First-principles data

Sc3Ni2Cd (space group P4/mmm) | HSEsol | volume per atom: 17.3 Å^3/atom
carbon tetrachloride (CCl₄) (space group C2/c, monoclinic) | r²SCAN+rVV10+SOC | volume per atom: 24.2 Å^3/atom
Mn2Ir5Rh5 (space group Pmmm), +1.5% shear strain between [010] and [100] | PBEsol | mean density of states in a window of roughly ±0.4 eV centred on EF: 1.034 states/eV per atom | spin polarization ratio near the Fermi energy: 22.38 % | largest local magnetic moment (spin contribution): 2.537 μ_B | energy relative to the unstrained structure: 2.253 meV/atom | shear stress: 3.526 GPa
GaCu₆Sb (space group Pmm2, orthorhombic) | r2SCAN | longest Ga–X distance (X = first-shell neighbor): 2.748 angstrom
RhBaAsO₆ (space group P3̄1c, trigonal) | HSE06 | theoretical electronic band gap: 1.58 eV
Mn₂YbLiP₂ (space group P3̄m1, trigonal) | PET-OMat-S (machine-learned potential) (remark: not the ground state) | volume per atom: 13.8 Å^3/atom
LuPrSe₃ (space group Cmcm, orthorhombic) | HSE06 | largest local magnetic moment (spin contribution): 1.915 μ_B
VBiO₃ (space group R3c, rhombohedral), constrained to the BiNiO₃ lattice | r2SCAN | net spin moment: 0.40 μB per atom
tetragonal bismuth oxybromide (space group P4/nmm, tetragonal) | GW (G₀W₀@PBE) | theoretical electronic band gap: 3.18 eV; vs expt.: band gap = 2.83 eV (powder, diffuse reflectance)
GaIn2N3 (space group Imm2) | B3LYP | energy at which optical absorption first reaches 10 per micrometre: 2.396 eV | reflectance R at λ = 589 nm: 20.32 % | real part of the complex refractive index at 589 nm: 2.579 | Im(ñ) at 589 nm: 0.372 | real part of the complex refractive index at 193 nm: 2.465 | Im(ñ) at 193 nm: 0.973
antifluorite dimagnesium carbide, uniaxially strained by +2% along [111] | PBEsol | volume per atom: 13.4 Å^3/atom
Pt₁₂Rh₂Ir (space group I4/m, tetragonal) | PBEsol | reflectance R at λ = 589 nm: 78.40 % | real part of the complex refractive index at 589 nm: 2.061 | Im(ñ) at 589 nm: 5.366 | real part of the complex refractive index at 193 nm: 1.192 | Im(ñ) at 193 nm: 1.341
wurtzite InSb (space group P63mc) | PBEsol | G_Hill: 19.84 GPa | VRH Young's modulus: 51.52 GPa | elastic stiffness c11: 71.20 GPa | elastic stiffness c12: 31.44 GPa | elastic stiffness c13: 23.60 GPa | elastic stiffness c33: 83.49 GPa; vs expt.: InSb (F-43m): shear modulus = 22.1 GPa (isotropic average of measured elastic constants); InSb (zincblende, F-43m): Young's modulus = 61.9 GPa (isotropic polycrystal average)
titanium monosilicide (TiSi) (space group Cmmm, orthorhombic), uniaxial ε_[001] = +1.5%, ε⊥ = 0 | r2SCAN (remark: without LO-TO splitting) | ω_max(Γ): 350 1/cm
Cs2AuBi (space group Cmcm) | LDA | hole effective mass (harmonic mean over directions): 1.074 mₑ
AgKC₂N₂ (space group R3̄m, rhombohedral) | LDA | theoretical lowest direct bandgap: 3.395 eV
Hg₄As₃P₅ (space group P1, triclinic) | LAK (remark: doubtful: it includes the strain energy of another functional's geometry) | E_form: 0.18 eV per atom
RhRbCs₃O₄ (space group Cm, monoclinic), under +3.6% shear between [010] and [100] | PBEsol | net spin moment: 0.33 μB per atom
OsNb₃Zr (space group R3m, rhombohedral) | PBEsol | mean density of states in a window of roughly ±0.2 eV centred on EF: 0.858 states/eV per atom
Rb2PbSe2O8 (space group R-3m) | GW (G₀W₀@HSE06) | theoretical lowest direct bandgap: 6.927 eV
Re2AlGaSi2 (space group P4mm) | HSE06 | a-axis length: 3.168 angstrom | lattice parameter c: 8.016 angstrom | volumetric mass density: 10.84 g/cm^3 | average nearest-neighbour interatomic distance: 2.556 angstrom
Co₅Cu (space group Cmmm, orthorhombic), +1.5% isotropic strain within the (100) plane | HSE03 | theoretical electronic band gap: 0.00 eV
CrPt2In (space group P4/mmm), +2.4% biaxial strain in the (001) plane, other dimensions held | r2SCAN | largest local magnetic moment (spin contribution): 3.857 μ_B | energy relative to the unstrained structure: 19.39 meV/atom | mean in-plane normal stress in the tension-positive convention: 7.401 GPa
TiNb₇ (space group I4/mmm, tetragonal) | r2SCAN | lowest zone-center optical phonon frequency (negative if imaginary): 101.5 1/cm
CoNi2In3 (space group P-3m1) | PBEsol+DMFT | largest screened d-shell local moment in the paramagnetic phase: 0.487 μ_B | instantaneous d-shell moment (maximum over sites): 1.417 μ_B | QP mass enhancement: 1.585
Ni₃B₂ (space group Immm, orthorhombic) | WC | mean density of states in a window of roughly ±0.2 eV centred on EF: 0.398 states/eV per atom
CoPtAl6 (space group P-6m2) | LDA | mean density of states in a window of roughly ±0.2 eV centred on EF: 0.346 states/eV per atom
SnZnP₁₄ (space group Pnma, orthorhombic), uniaxially strained by -3% along [010] | PBEsol (remark: without LO-TO splitting) | ω_max(Γ): 485 1/cm
Hf₂TiWAlN₅ (space group Imm2, orthorhombic) | MACE-MPA-0 (machine-learned potential) | G_Hill: 99.75 GPa | VRH Young's modulus: 264.9 GPa | Poisson's ratio νH in the Hill approximation: 0.328 | polycrystalline longitudinal sound velocity: 5.995 km/s | transverse sound velocity vt of the polycrystalline aggregate: 3.034 km/s | ΘD (elastic): 462.3 K
Y₂BaN₂ (space group I4/mmm, tetragonal), constrained to the BaY₂O₂ lattice | PBEsol | mean density of states in a window of roughly ±0.2 eV centred on EF: 1.005 states/eV per atom
CuNpSbO (space group P4/nmm, tetragonal) | MACE-MPA-0 (machine-learned potential) | compression modulus: 83 GPa
Zn₃Cd₄MgS₈ (space group P3m1, trigonal), uniaxially strained by +1.6% along [0001] | GAM | theoretical electronic band gap: 1.67 eV